Simulation summary

tetragonal LuMnCoSi₂ (space group I-4m2) / DFT (r2SCAN) / V/N: 14.8 Å³ per atom
rhombohedral NaYSe₂ (space group R-3m) / HSEsol / V/N: 24.9 Å³ per atom
orthorhombic Zn₂B₂O₅ (space group Imm2) / DFT (r2SCAN) / V/N: 10.3 Å³ per atom
tetragonal TiMnSb₄ (space group I422) / DFT (r2SCAN) / V/N: 21.8 Å³ per atom
trigonal CdHfTeO₆ (space group P321) / r2SCANh / V/N: 12.4 Å³ per atom
trigonal TlLu₂AsSe₂ (space group P-3m1) / rev-vdW-DF2 / V/N: 25.9 Å³ per atom
cubic Cs₈Te₃ (space group Pm-3m) / DFT-PBE / V/N: 68.9 Å³ per atom
alpha-Cs3Sb2Cl9 (space group P321) / DFT-PBE / V/N: 36.2 Å³ per atom; vs experimental value: volume = 33.68 Å³/atom (diffraction)
orthorhombic silver tetrachloropalladate (space group Cmce) / DFT (r2SCAN) / V/N: 23.6 Å³ per atom; vs experimental value: volume = 23.43 Å³/atom (diffraction)
orthorhombic Nb₃Ni₄Sb₄ (space group Pmm2), without spin polarization / DFT (r2SCAN) / V/N: 18.9 Å³ per atom
rhombohedral MgNi(CN)₂ (space group R-3m) / DFT (r2SCAN) / V/N: 11.8 Å³ per atom
tetragonal lithium aluminum telluride (space group I-42d) / hybrid DFT (HSE06) / V/N: 30.0 Å³ per atom